- monoclinic Ca9Fe2N8 in C2/m: r2SCAN meta-GGA volume per atom 17 Å³ per atom
- cubic NaCu3TiSe4 in P-43m: HSE06 hybrid DFT volume per atom 23 Å³ per atom
- tetragonal CaRhGa6 in P4/mmm: r2SCAN meta-GGA volume per atom 18 Å³ per atom
- rhombohedral Cs3Au3P2 in R-3m: r2SCAN+rVV10 volume per atom 31 Å³ per atom
- rhombohedral Pm2SCl2 in R-3m: rev-vdW-DF2 volume per atom 26 Å³ per atom
- δ′-SrSiO3: r2SCAN meta-GGA volume per atom 14 Å³ per atom; vs expt.: SrSiO3 (C2/c): volume 14.87 Å³/atom (293 K, diffraction)
- orthorhombic BiMoO4 in Pnna: vdW-DF3-opt2 volume per atom 13 Å³ per atom
- weberite-type La3TaO7: r2SCANh volume per atom 15 Å³ per atom
- orthorhombic MgNiMn3O8 in Pmn21: r2SCAN+U volume per atom 10 Å³ per atom
- realgar (As4S4): r2SCAN+rVV10 volume per atom 25 Å³ per atom; vs expt.: volume 25.10 Å³/atom (293 K, diffraction)
- hexagonal LaNbSi3 in P63/mmc: DFT (PBEsol) volume per atom 19 Å³ per atom
- hexagonal La4MgSi3O13 in P63: r2SCAN meta-GGA volume per atom 13 Å³ per atom
- monoclinic GdNiO2 in C2/m: r2SCAN+U volume per atom 16 Å³ per atom
- rhombohedral CaPd6Sn4 in R-3m: r2SCAN+rVV10 volume per atom 18 Å³ per atom
- monoclinic GaAsO4 in P2/c: r2SCAN meta-GGA volume per atom 9 Å³ per atom; vs expt.: GaAsO4 (P3121): volume 13.63 Å³/atom (293 K, diffraction)
- hexagonal Mg2InN in P63/mmc: r2SCAN meta-GGA volume per atom 17 Å³ per atom